CdZn3 in Pmm2, +0.8% uniaxial strain along [010]; PBE; cell volume per atom: 17 Å3/atom
NaLiS2 in P63/mmc; PBEsol; cell parameter a: 4.288 angstrom; unit cell dimension c: 9.410 angstrom; mass density: 2.085 g/cm³; average nearest-neighbor distance: 2.463 angstrom
Sr2ZnS3 in Pnma, +2.4% biaxial strain in the (001) plane; PET-OMAD-S (machine-learned potential); E(ε) − E(0): 7.559 meV atom⁻¹; direction-averaged in-plane stress σ_ip (positive for tension): 2.110 GPa
cadmium sulfide in R3m; Stillinger-Weber (force field); cell volume per atom: 25 Å3/atom; vs experimental value: CdS (F-43m): volume 24.81 Å³/atom (diffraction)
ordered Ge0.5Sn0.5O2 in P2_1; r2SCAN (remark: doubtful); reciprocal of the direction-averaged inverse hole effective mass: 4.870 m₀
potassium chromite in C2/m, +2% biaxial strain in the (100) plane; PET-OMat-S (machine-learned potential); E(ε) − E(0): 6.113 meV atom⁻¹; direction-averaged in-plane stress σ_ip (positive for tension): 3.748 GPa
boron nitride in P-6m2, +3% biaxial strain in the (0001) plane, other dimensions held; rev-vdW-DF2; E(ε) − E(0): 49.62 meV atom⁻¹; direction-averaged in-plane stress σ_ip (positive for tension): 28.29 GPa
ordered In0.2Ga0.8N in Imm2; SevenNet-l3i5 (machine-learned potential); B_0: 162 GPa
ordered W0.25Mo0.75S0.5Se1.5 in Cm; PBE+D3(BJ); reciprocal of the direction-averaged inverse hole effective mass: 0.928 m₀
ordered AlAs0.75Sb0.25 in R3m, +2% biaxial strain in the (0001) plane; PBE (remark: without LO-TO splitting); highest phonon wavenumber at q = 0 (without LO–TO splitting): 358 1/cm
Co3Au3PdZn in P4mm; MACE-MPA-0 (machine-learned potential); B_0: 153 GPa
Mn3Co4 in R-3m; PET-OMat-S (machine-learned potential); polycrystalline shear modulus in the Voigt-Reuss-Hill approximation: 139.5 GPa; Young's modulus E in the Hill approximation: 334.7 GPa; C11: 398.4 GPa; C12: 92.59 GPa; C13: 50.13 GPa; C33: 489.2 GPa
defect chalcopyrite zinc indium selenide, +2% biaxial strain in the (001) plane, other dimensions held; PBEsol (remark: without LO-TO splitting); highest phonon wavenumber at q = 0 (without LO–TO splitting): 204 1/cm
Sc2Al5BN8 in P3m1; PBE; reciprocal of the direction-averaged inverse hole effective mass: 1.741 m₀
GeBi2Sb2Te7 in P3m1; rVV10; cell parameter a: 4.418 angstrom; unit cell dimension c: 24.09 angstrom; mass density: 6.636 g/cm³; average nearest-neighbor distance: 3.095 angstrom
tetrataenite (NiFe), started as Cmmm; EAM (force field); cell volume per atom: 10 Å3/atom; vs experimental value: volume 11.49 Å³/atom (diffraction)
Li3AuF4 in I4/mmm; PBE; lowest ω_opt(Γ) (< 0 if imaginary): -137.3 1/cm
Ru3Pb2Se2 in R-3m; PBEsol; average DOS within approximately ±0.2 eV of the Fermi level: 0.984 states/eV per atom; spin polarization around the Fermi energy: -26.34 %; largest on-site spin moment: 0.338 μB
Rb2CaH2Cl2 in P4/mmm; SevenNet-l3i5+D3(BJ) (machine-learned potential); formation enthalpy: -1.4 eV/atom
ordered CuAl0.5Ga0.5O2 in P-3m1, -3% biaxial strain in the (0001) plane, other dimensions held; TPSS; E(ε) − E(0): 24.05 meV atom⁻¹; direction-averaged in-plane stress σ_ip (positive for tension): -11.96 GPa
FeNiCdPb in P4mm; PET-OMat-S (machine-learned potential) (remark: without LO-TO splitting); highest phonon wavenumber at q = 0 (without LO–TO splitting): 167 1/cm
Hf2ZrCr2N5 in R3m, +1.5% biaxial strain in the (0001) plane, other dimensions held; PBEsol; average nearest-neighbor distance: 2.171 angstrom; minimum first-shell coordination distance d_min of Zr: 2.251 angstrom; maximum distance from Zr to its first-shell neighbors: 2.292 angstrom
Mg2Cu4S3Te3 in P3m1; LDA (remark: doubtful: it includes the strain energy of another functional's geometry); formation enthalpy: -0.4 eV/atom
wurtzite zinc sulfide, +0.5% uniaxial strain along [0001]; MS2; cell volume per atom: 20 Å3/atom; vs experimental value: unstrained ZnS (P63mc): volume 19.81 Å³/atom (diffraction)
TiMoGe in P-62m; AM05; average DOS within approximately ±0.2 eV of the Fermi level: 0.872 states/eV per atom
ScNiO3 in P4mm, at 3 GPa; PBEsol; cell parameter a: 3.559 angstrom; unit cell dimension c: 4.019 angstrom; mass density: 4.946 g/cm³; average nearest-neighbor distance: 1.894 angstrom
CuZnS2 in Pmc2_1; PBE; average DOS within approximately ±0.2 eV of the Fermi level: 0.670 states/eV per atom
Ca5Fe2Sb6 in Pbam; PBE; formation enthalpy: -0.6 eV/atom
TaNbSi in P3m1; LDA; cell volume per atom: 17 Å3/atom
L12 MnNi3 in Pm-3m; PBEsol; C12: 158.8 GPa; C44: 146.2 GPa; largest on-site spin moment: 3.063 μB; Poisson's ratio (Voigt–Reuss–Hill average): 0.278; longitudinal wave velocity of the polycrystalline aggregate: 6.197 km/s; polycrystalline shear wave velocity: 3.437 km/s; vs experimental value: ordered moment 3.2 μB (for Mn, ordered alloy)
Ru3Co2Al5 in P2/m, +0.5% uniaxial strain along [100]; revPBE; average DOS within approximately ±0.2 eV of the Fermi level: 0.648 states/eV per atom
LaAgOSe in P3m1; MACE-MPA-0 (machine-learned potential) (remark: doubtful); cell volume per atom: 24 Å3/atom